Calculated properties

At the r2SCAN meta-GGA level, the (100) surface of V5Al3 [I4/mmm] (9.1 Å film) shows a work function of 4.50 eV.
At the HISS level, the point defect N_O (next to 2 Al) in Ca₂MnAlO₅ [Ima2] (1 out of 20) shows a density of states within about 0.4 eV of the Fermi level of 0.025 states/eV per atom, a spin polarisation near the Fermi level of 100 %, a net spin moment of the cell of 15 μB and a largest spin moment on one atom of 3.475 μB.
At the GGA-PBEsol level, Pt substituting for Pd in CaMgPd2Si2 [P-3m1] (1 in 18) shows a substitution energy of -0.47 eV.
At the r2SCAN meta-GGA level, the point defect V_Pt⁰ in PtPd₉Zn₂ [P4/mmm] (simulation box of 48 atoms) shows a density of states within about 0.4 eV of the Fermi level of 0.996 states/eV per atom.
According to r2SCAN meta-GGA, the (001) surface plane of trinickel phosphide [Cmcm] (13.1 Å thick film) has a density of states within about 0.2 eV of the Fermi level of 0.575 states/eV per atom.
According to r2SCAN meta-GGA, the point defect V_Nb⁰ in LaGe₂NbO₈ [I-4] (simulation box of 60 atoms) has a net spin moment of the cell of 3 μB and a largest spin moment on one atom of 0.491 μB.
According to MS-PBEl, a sheet of TaWS4 [Pmmn] (1 layer) has a density of states within about 0.2 eV of the Fermi level of 0.379 states/eV per atom.
According to GGA-PBEsol, Ge substituting for Ga (9-fold site) in CaCo2Ga3 [Cmcm] (1 in 12) has a density of states within about 0.4 eV of the Fermi level of 0.656 states/eV per atom.
According to mBEEF, the (110) surface of HfWO4 [I41md] (9.6 Å film) has an electron affinity of 4.44 eV.
At the LAK level, the point defect V_Se⁰ (site 1 of 3) in Ge₄SSe₃ [P2₁/m] (simulation box of 32 atoms) shows a calculated widest gap near the Fermi level of 0.764 eV and a calculated gap between filled and empty levels of 0.764 eV. As measured, GeS0.25Se0.75 (alloy, Pnma) has a band gap of 1.27 eV (nanostructure, diffuse reflectance).
According to HSE06 hybrid DFT, the (100) surface of ZrAl2Si [I4/mmm] (3.8 Å film) has a density of states within about 0.2 eV of the Fermi level of 0.522 states/eV per atom.
According to PBEsol+SOC, a neutral Ba interstitial in BaHAt [P4/nmm] (24-atom cell) (remark: doubtful: the moment doesn't fit the electron count, so bands are partly filled on this k-mesh) has a calculated widest gap near the Fermi level of 1.821 eV and a calculated gap between filled and empty levels of 0.000 eV.
At the GGA-PBEsol level, the (11-20) surface of La2PtAl [R3m] (11.3 Å film) shows a density of states within about 0.2 eV of the Fermi level of 0.975 states/eV per atom.
At the r2SCAN meta-GGA level, the (010) surface plane of Ba₂PtAs₂ [C2/m] (4.3 Å thick film) shows an electron affinity of 2.03 eV.
According to HSEsol, a film with its surfaces parallel to the (10-10) planes of cadmium oxide (ca. 13 Å thick) has a calculated smallest direct gap of 1.190 eV.
At the optB86b-vdW level, the (11-20) surface plane of CaZrP₂ [R3m] (9.4 Å thick film) (remark: doubtful: it includes the strain energy of another functional's geometry) shows a surface energy of 1.35 J/m².
According to r2SCAN+rVV10, the (110) surface plane of MgCoAs [Pnma] (8.4 Å thick film) (remark: doubtful) has a work function of 3.97 eV.
At the r2SCAN+rVV10 level, Ag₂CdSiS₃Se [Cm] shows a volume of 22.7 Å³ per atom.
At the r2SCAN+D3(BJ)-ATM level, a neutral C interstitial in ScCu5Ga7 [C2] (26-atom cell) shows a density of states within about 0.4 eV of the Fermi level of 0.251 states/eV per atom.
At the optB88-vdW level, the point defect In_Sc (12-fold site) in Sc₃AsTe [P2₁/m] (1 out of 18) shows a density of states within about 0.4 eV of the Fermi level of 0.788 states/eV per atom.
At the HSE06 hybrid DFT level, the point defect Si_Ga in Ca₄Ag₂InGa [R-3m] (1 out of 4) shows a density of states within about 0.4 eV of the Fermi level of 0.494 states/eV per atom.
According to HSE06 hybrid DFT, the (010) surface plane of Mg₂ZrIr₃ [Cmmm] (6.7 Å thick film) has a work function of 4.51 eV.
At the BEEF-vdW level, Hf₂Se₃ [Cc] shows a density of states within about 0.4 eV of the Fermi level of 0.443 states/eV per atom.
According to GGA-PBEsol, the point defect Mn_Cu (site 3 of 6) in Pt₂NiCu₅ [P-4m2] (doped with 5% manganese) has a density of states within about 0.4 eV of the Fermi level of 0.742 states/eV per atom, a spin polarisation near the Fermi level of -7.22 %, a net spin moment of the cell of 5.4 μB and a largest spin moment on one atom of 3.639 μB.